{"compound": "Cd₃BeS₂Te₂", "space_group": "#6", "system": "+1.5% isotropic strain within the (001) plane", "method": "r2SCAN meta-GGA", "volume per atom [Å^3/atom]": 27.4}
{"compound": "Mg₈SeTe₇", "space_group": "#42", "method": "PET-OMat-S (machine-learned potential)", "volume per atom [Å^3/atom]": 33.5}
{"compound": "Heusler TiFe₂Sn", "method": "PET-OMat-S (machine-learned potential)", "volume per atom [Å^3/atom]": 13.8, "experiment": "volume 13.96 Å³/atom (diffraction)"}
{"compound": "copper aluminum oxide", "space_group": "#122", "method": "MACE-MPA-0 (machine-learned potential)", "volume per atom [Å^3/atom]": 11.3, "experiment": "CuAlO2 (R-3m): volume 10.04 Å³/atom (diffraction)"}
{"compound": "VFeRhPt", "space_group": "Pmmm", "method": "DFT (PBEsol)", "remark": "doubtful", "volume per atom [Å^3/atom]": 13.1}
{"compound": "Mn₂Rh₃Ge (manganese rhodium germanide)", "space_group": "#164", "method": "r2SCAN meta-GGA", "volume per atom [Å^3/atom]": 13.8}
{"compound": "intermetallic Ti₁₂Cu₃Ni", "space_group": "#139", "method": "DFT (PBEsol)", "volume per atom [Å^3/atom]": 15.1}
{"compound": "NaPbCoH₆ (sodium lead cobalt hydride)", "space_group": "#216", "method": "SCAN", "volume per atom [Å^3/atom]": 10.3}
{"compound": "Ni₃GeTe₂", "space_group": "#194", "method": "r2SCAN+D3(BJ)", "volume per atom [Å^3/atom]": 17.9}
{"compound": "TaW3Cu2", "space_group": "Cmmm", "system": "+3% uniaxial strain along [010]", "method": "HSE06 hybrid DFT", "volume per atom [Å^3/atom]": 15.3}
{"compound": "Fe₂Cu₃Ge (iron copper germanide)", "space_group": "#194", "method": "r2SCAN meta-GGA", "volume per atom [Å^3/atom]": 12.5}
{"compound": "Ag₆AsPS₆", "space_group": "#146", "system": "1 GPa", "method": "r2SCAN meta-GGA", "volume per atom [Å^3/atom]": 20.8}
{"compound": "Gd₄BiSbN₄", "space_group": "#123", "method": "MACE-MPA-0 (machine-learned potential)", "remark": "doubtful: it relaxed to a cell whose proportions differ from the given one's by over 8%", "volume per atom [Å^3/atom]": 21.4}
{"compound": "ThRhAs (thorium rhodium arsenide)", "space_group": "#215", "method": "MS2", "volume per atom [Å^3/atom]": 21.9}
{"compound": "Co₆Pd₂SiGe₃", "space_group": "#156", "method": "PET-OMat-S (machine-learned potential)", "volume per atom [Å^3/atom]": 12.7}
{"compound": "intermetallic Zr₂Sn", "space_group": "#129", "method": "DFT (PBEsol)", "volume per atom [Å^3/atom]": 22.1}
{"compound": "Y₅Pb₂O₁₂ (yttrium lead oxide)", "space_group": "#12", "method": "r2SCAN meta-GGA", "volume per atom [Å^3/atom]": 14.2}
{"compound": "intermetallic PtNi₄", "space_group": "#87", "system": "+0.8% isotropic strain within the (001) plane", "method": "MEAM (force field)", "volume per atom [Å^3/atom]": 11.8}
{"compound": "Pb₄Cd₂Te₅Se", "space_group": "#12", "system": "-2% isotropic strain within the (001) plane", "method": "SevenNet-l3i5 (machine-learned potential)", "volume per atom [Å^3/atom]": 31.7}
{"compound": "Zn₃HgSSe₃", "space_group": "#6", "method": "PET-OMAD-S (machine-learned potential)", "volume per atom [Å^3/atom]": 23.0}
{"compound": "intermetallic MgZn₂", "space_group": "#15", "system": "+0.5% isotropic strain within the (001) plane", "method": "DFT (PBEsol)", "volume per atom [Å^3/atom]": 16.1, "experiment": "unstrained MgZn2 (P63/mmc): volume 16.23 Å³/atom (diffraction)"}
{"compound": "Zn2HgS2Te", "space_group": "I-4m2", "system": "at 3 GPa", "method": "Stillinger-Weber (force field)", "volume per atom [Å^3/atom]": 23.7}
{"compound": "TiAsO₄F", "space_group": "#12", "method": "DFT (PBEsol)", "volume per atom [Å^3/atom]": 13.8}
{"compound": "C₁₆H₈N₂", "space_group": "#2", "system": "0.5 GPa", "method": "PET-MAD-S 1.6+D3(BJ) (machine-learned potential)", "volume per atom [Å^3/atom]": 9.9, "experiment": "C16H8N2 (P-1) at ambient pressure: volume 10.38 Å³/atom (103 K, diffraction)"}